Calculations on trigonal Cr2MnSb3 (P-3m1, #164) with PBEsol yield a total magnetic moment per atom of 1.3 μ_B/atom.
Calculations on monoclinic Al2As3GaIn3P3 (Cm, #8) with HSE06+D3(BJ) yield a theoretical minimum direct band gap of 1.849 eV.
With PBEsol, we obtain for hexagonal LuNi5 (P6/mmm, #191) an a-axis lattice constant of 4.760 angstrom, a cell parameter along the c axis of 3.898 angstrom, a mass density of 10.17 g/cm^3 and a nearest-neighbor distance averaged over all atoms of 2.443 angstrom. In the lab, it shows a = 4.834, c = 3.969 Å (diffraction).
Calculations on rhombohedral GaIn4Sb5 (R3m, #160) with PBEsol yield a theoretical E_gap of 0.0 eV. Experiment gives Ga0.2In0.8Sb (alloy, F-43m) a band gap of 0.23 eV (polycrystal, 300 K, electrical and optical).
With rVV10, we obtain for WO3 (Pm-3m) a cell volume per atom of 14 Å³/atom. In experiments on WO3 (P21/c), the volume is 13.24 Å³/atom (diffraction).
Calculations on monoclinic Br6CsGe2K (Pm, #6) (uniaxial strain ε = -3% along [100]) with r2SCAN+D3(BJ) (remark: doubtful) yield a hole conductivity effective mass (directional harmonic mean) of 2.064 m₀.
With LDA, we obtain for a sheet of HgSiS3 a theoretical E_gap of 0.0 eV.
With PBEsol, we obtain for BaFe2TiO6 (R3) a mass density of 5.633 g/cm^3, a nearest-neighbor distance averaged over all atoms of 2.003 angstrom, an a-axis lattice constant of 5.311 angstrom, a cell parameter along the c axis of 14.23 angstrom and an avg. NN distance at the Ti site (6 neighbors) of 1.992 angstrom.
Calculations on cubic CGe3Si4 (P-43m, #215) (uniaxial strain ε = -0.5% along [111]) with MS2 (remark: doubtful: it includes the strain energy of another functional's geometry) yield an E_strained − E_unstrained of -0.752 meV/atom.
With PBEsol, we obtain for alpha-GeTe (R3m) (+0.8% biaxial strain in the (11-20) plane) an εzz (z normal to the (11-20) plane) of -0.358 %.
With PBEsol, we obtain for K2Hf2O5 (Pnna) a theoretical E_gap of 4.5 eV.
With PBEsol, we obtain for B3 AlP a ν (Hill average) of 0.277, a HV (empirical estimate) of 6.870 GPa, a polycrystalline longitudinal sound velocity of 7.932 km s⁻¹, a S-wave velocity of the polycrystalline material of 4.406 km s⁻¹ and a Debye temperature ΘD from the average sound velocity of 533.5 K. In the lab, AlP (F-43m) shows a microindentation hardness of 5.5 GPa and a Debye temperature of 687 K (300 K).
Calculations on monoclinic Ca2CoFeO5 (Cc, #9) with PBE+U yield a largest local magnetic moment (spin contribution) of 4.150 μ_B.
With revPBE+D3, we obtain for hexagonal Rb3Sb (P6_3/mmc, #194) (uniaxial strain ε = -1.5% along [1-100]) an E_strained − E_unstrained of 0.467 meV/atom and a σ (uniaxial, tension positive) of -0.215 GPa.
Calculations on tetragonal AlSb (I-4m2, #119) with PBEsol yield a formation enthalpy of 0.1 eV/atom. Measurements on AlSb (zincblende, F-43m) find a formation enthalpy of -50.2 kJ/mol (300 K).
Calculations on monoclinic Cl8ScTa (P2, #3) (+2% biaxial (001) strain at constant perpendicular cell length) with PBE+D3(BJ) yield a nearest-neighbor distance averaged over all atoms of 2.343 angstrom, a smallest first-neighbour distance of chlorine of 2.263 angstrom and a d_max from Cl to its first coordination shell of 2.561 angstrom.